Simulation summary

formula  symmetry  system  functional  remark  result  experiment
GdAl2Si2  P-3m1, #164  -  DFT-PBEsol  -  a 4.179 angstrom; c-axis lattice parameter 6.550 angstrom  a = 4.194, c = 6.651 Å (diffraction)
YSc3In2N6  P3m1, #156  point defect P_{N} (site 1 of 6), 1 in 24  DFT (LDA)  doubtful: it includes the strain energy of another functional's geometry  energy of substitution 3.10 eV  -
Sr3Ni4Ge4  I-43m, #217  -  DFT (r2SCAN)  -  average DOS within approximately ±0.4 eV of the Fermi level 0.589 states/eV per atom  -
Sc4Ga3Si  Pmm2, #25  point defect In_{Si}, 1 in 4  DFT (r2SCAN)  -  energy of substitution 1.14 eV  -
NiAgCu4Al2  R3m, #160  point defect Al_{Ni}^0, 32-atom cell  hybrid DFT (HSE06)  -  average DOS within approximately ±0.4 eV of the Fermi level 0.240 states/eV per atom  -
Rh3In  I4/mmm, #139  point defect Ni_{Rh} (site 2 of 2), 16.7% Ni  hybrid DFT (HSE06)  -  average DOS within approximately ±0.4 eV of the Fermi level 0.460 states/eV per atom; spin polarization near EF 7.06 %; total spin moment per cell 3.144 Bohr magnetons; largest local magnetic moment (spin contribution) 0.992 Bohr magnetons  -
AuCuZn2  Pmmn  (100) surface, 11.0 Å film  hybrid DFT (HSE06)  -  E_vac − EF 4.68 eV  -
La2Ir3CoSi4  P-4m2  neutral Si vacancy (next to 2 Co, 2 Ir and 1 Si), 30-atom cell  DFT (r2SCAN)  -  average outward movement of the atoms coordinating the defect site 0.048 angstrom; maximum atomic displacement in the host lattice 0.117 angstrom  -
La2Al2Se (11-20) surface  R-3m, #166  8.7 Å film  hybrid DFT (HSE06)  -  average DOS within approximately ±0.2 eV of the Fermi level 0.470 states/eV per atom  -
W3B  Cmcm  neutral B vacancy, 24-atom cell  BLYP  -  average DOS within approximately ±0.4 eV of the Fermi level 0.597 states/eV per atom  -
Pd6Ge2S (10-10) surface  P-62m, #189  17.9 Å film  HSE12s  doubtful: it includes the strain energy of another functional's geometry  surface energy 1.27 J m⁻²  -
NaYTl2Cl6 (11-20) surface  R-3, #148  11.3 Å film  DFT-PBEsol  -  surface energy 0.26 J m⁻²  -
HfAuCu4  F-43m, #216  point defect Va_{Au}^0, 24-atom cell  DFT-PBEsol  -  average DOS within approximately ±0.4 eV of the Fermi level 0.457 states/eV per atom  -
Cu2O3  Fdd2  (110) surface, 11.2 Å film  r²SCAN+rVV10  -  surface energy 1.78 J m⁻²  -
USb2  P4/nmm, #129  point defect P_{Sb} (5-fold site), 1 in 16  DFT (LDA)  -  average DOS within approximately ±0.4 eV of the Fermi level 2.210 states/eV per atom; spin polarization near EF -0.17 %; total spin moment per cell 0.106 Bohr magnetons; largest local magnetic moment (spin contribution) 1.768 Bohr magnetons  -
Pd2Bi (010) surface  Cmc21, #36  18.2 Å film  HSE03  doubtful: it includes the strain energy of another functional's geometry  surface energy 0.86 J m⁻²  -
RuRh3  I4/mmm  (100) surface, 9.4 Å film  PET-OMAD-S (machine-learned potential)  -  surface energy 2.76 J m⁻²  -
Ta4GaTe4Se4  F-43m, #216  point defect Pb_{Ga}, 1 in 4  HISS  -  average DOS within approximately ±0.4 eV of the Fermi level 0.519 states/eV per atom  -
La2Au6Al  P-3m1  -  SevenNet-l3i5 (machine-learned potential)  -  elastic modulus C44 26.45 GPa; isotropic Poisson ratio (VRH) 0.401; longitudinal sound velocity vl (polycrystalline) 3.071 km s⁻¹; aggregate shear-wave velocity VS 1.250 km s⁻¹; Debye temperature derived from elastic moduli 150.4 K  -
CdAl4As4S  R3m, #160  point defect Zn_{Al} (site 3 of 4), 1 in 16  hybrid DFT (HSE06)  doubtful: it includes the strain energy of another functional's geometry  energy of substitution 1.72 eV  -
Cu2In2Sb  C2/m  (110) surface, 10.5 Å film  DFT (LDA)  -  average DOS within approximately ±0.2 eV of the Fermi level 0.328 states/eV per atom  -
Cu2ZnSnSe4  I-42m, #121  point defect Li_{Sn}, 1 in 4  DFT-PBEsol  doubtful  energy of substitution 0.02 eV  -
MnS2  Pm, #6  point defect Va_{S}^0 (site 2 of 4), 24-atom cell  hybrid DFT (HSE06)  -  average DOS within approximately ±0.4 eV of the Fermi level 0.121 states/eV per atom  -
RbSnCl3 (100) surface  P21/m, #11  16.5 Å film  HSEsol  -  computed Eg (direct) 4.146 eV  -